DFT results

At the r²SCAN+D3(BJ) level, a zirconium dopant on a niobium site (site 2 of 2) in NbS3-I (25% Zr) shows a cell parameter a of 5.020 Å, a lattice constant b of 6.835 Å, a c lattice constant of 9.135 Å, an average bond length at the dopant site (8 nearest neighbors) of 2.624 Å and a ΔV_atom/V_atom of 1.952 %. According to PET-MAD-S 1.6 (machine-learned potential), InAlBSb3 (No. 44) has a K0 of 58 GPa. At the hybrid DFT (HSE06) level, an aluminum dopant on a lead site (site 2 of 3) in Pb3Sn2HgTe6 (No. 6) (1 in 6) shows a density of states within about 0.4 eV of the Fermi energy of 0.160 states/eV per atom. According to DFT (r2SCAN), Nb2PdSi2 (No. 127) has an average volume per atom of 15.1 Å^3/atom. At the HISS level, Co substituting for Fe in MnFe3Si4 (R3) (1 in 12) shows a density of states within about 0.4 eV of the Fermi energy of 0.170 states/eV per atom, a spin polarisation of the electronic states near the Fermi level of 1.31 %, a total magnetization of the cell of 28.98 μ_B and a maximum spin magnetic moment on a single atom of 3.087 μ_B. At the DFT (r2SCAN) level, a neutral titanium-on-indium antisite defect in Ti6InBi (No. 200) (32-atom cell, from the pure elements) shows an E_form of 0.37 eV. According to rVV10, MnCoGa2 (No. 123) has a density of states within about 0.4 eV of the Fermi energy of 0.565 states/eV per atom, a spin polarisation of the electronic states near the Fermi level of -19.60 % and a maximum spin magnetic moment on a single atom of 2.529 μ_B. According to WC, BaAg5Ga2 (No. 71) has a density of states within about 0.2 eV of the Fermi energy of 0.454 states/eV per atom. According to hybrid DFT (HSE06), RuRh2Ga3(10-10) (No. 164) (7.3 Å film) has a computed band gap of 0.00 eV. At the DFT (r2SCAN) level, BaAl2Ti2O8(10-11) (No. 147) (12.3 Å film) shows an electron affinity of 1.94 eV. According to sX-LDA, the (100) surface of SrCaTe4 (P4/nbm) (10.3 Å film) has a computed band gap of 1.29 eV. According to r²SCAN+D3(BJ)-ATM+SOC, the (110) surface of SrLa2Ag (P4mm) (10.6 Å film) has a computed band gap of 0.00 eV. According to DFT (r2SCAN), a hafnium dopant on a potassium site in KNbO3 (No. 38) (16.7% Hf) has a cell parameter a of 3.999 Å, a lattice constant b of 5.634 Å, a c lattice constant of 5.718 Å, an average bond length at the dopant site (12 nearest neighbors) of 2.647 Å and a ΔV_atom/V_atom of -1.014 %. According to DFT (r2SCAN), a lutetium dopant on a calcium site in CaCo3B2 (No. 191) (1 in 6) has a substitutional energy of -1.07 eV. At the PET-OMat-S (machine-learned potential) level, Ta(0001) (No. 194) (9.3 Å film) shows a surface energy γ of 2.97 J/m². Experimentally, Ta (Im-3m) has a mean surface energy of 2.5 J/m² (solid at melting point). According to PET-OMat-S (machine-learned potential), ZrTaSi (I4/mmm) has an elastic modulus C44 of 80.86 GPa and a Poisson's ratio from the Hill-averaged bulk and shear moduli of 0.304. At the DFT (PBEsol) level, a neutral zinc-on-gallium antisite defect in YZnGa2 (No. 123) (32-atom cell, from the pure elements) shows an E_form of 0.46 eV. At the DFT (r2SCAN) level, a silicon dopant on a carbon site in Ta3CN2 (No. 187) (1 in 8) shows a density of states within about 0.4 eV of the Fermi energy of 0.408 states/eV per atom. According to r²SCAN+rVV10, LaNiCuGa(11-20) (No. 160) (8.4 Å film) has a computed band gap of 0.00 eV. At the DFT (LDA) level, Ru2IrCuAl2 (No. 123) shows a density of states within about 0.2 eV of the Fermi energy of 0.995 states/eV per atom. According to DFT (PBEsol), the (101) surface of Sr3Au2Sn (P4/mmm) (3.6 Å film) has an electron work function of 2.86 eV. According to DFT (r2SCAN), Mg3ZnSn2O8 (No. 44) has a cell parameter a of 6.027 Å, a lattice constant b of 6.218 Å and a c lattice constant of 8.592 Å. According to MACE-MPA-0+D3(BJ) (machine-learned potential), a neutral gallium vacancy defect (site 3 of 3) in Ga7N3As4 (No. 146) (42-atom cell, from the pure elements) has an E_form of 2.01 eV. According to DFT (r2SCAN), Mn2Fe2PdNi3 (P4/mmm) has an average volume per atom of 12.4 Å^3/atom. At the DFT (r2SCAN) level, WTi2VC4 (No. 160) shows a computed band gap of 0.00 eV. According to DFT (r2SCAN), CdGeO3 (No. 15) has an average volume per atom of 13.0 Å^3/atom. As measured, CdGeO3 (C2/c) has a volume of 13.41 Å³/atom (diffraction). At the DFT (PBEsol) level, the (110) surface of Mn3Fe4Co2Ni (Pmmm) (6.0 Å film) (remark: doubtful) shows an average nearest-neighbor distance of 2.408 Å, a film thickness measured between the outermost atomic centers of 4.140 Å and a closest atom–atom distance of 2.381 Å. According to DFT (PBEsol), a neutral copper vacancy defect in SrMg3Cu (No. 11) (60-atom cell) has a density of states within about 0.4 eV of the Fermi energy of 0.550 states/eV per atom. According to DFT (r2SCAN), a neutral silicon-on-silver antisite defect in SrAgSi (No. 119) (30-atom cell) has a density of states within about 0.4 eV of the Fermi energy of 0.463 states/eV per atom. At the HISS level, Mo substituting for Bi (site 2 of 2) in BiTaO4 (P-1) (1 in 4) shows a computed electronic gap between occupied and empty levels of 3.003 eV and a total magnetization of the cell of 3 μ_B. According to DFT (r2SCAN), BaSr2Fe2O6 (I4/mmm) (remark: not the ground state) has a magnetization M of 0.86 μB per atom. According to r²SCANh, Ag2HgI4 (No. 82) has a computed widest gap in the density of states around EF of 2.182 eV and a computed electronic gap between occupied and empty levels of 2.182 eV. As measured, Ag2HgI4 (I-4) has a band gap of 2.45 eV (nanostructure, diffuse reflectance).